First-principles data

TiMoPd4 in C2/m
functional: MACE-MPA-0 (machine-learned potential)
bulk elastic modulus: 182 GPa

chalcopyrite AgGaSe2, shear strain of +1.12% between the [001] and [110] directions
functional: PET-OMat-S+D3(BJ) (machine-learned potential)
strain energy per atom: 0.188 meV atom⁻¹
shearing stress (τ): 0.216 GPa

GeTe in P63/mmc
functional: PET-MAD-S 1.6 (machine-learned potential)
bulk elastic modulus: 48 GPa
expt.: GeTe (R3m): bulk modulus 35 GPa (synchrotron powder XRD in a diamond anvil cell)

In4Al3N2P5 in R3m
functional: DFT-PBEsol
E_form: -0.23 eV per atom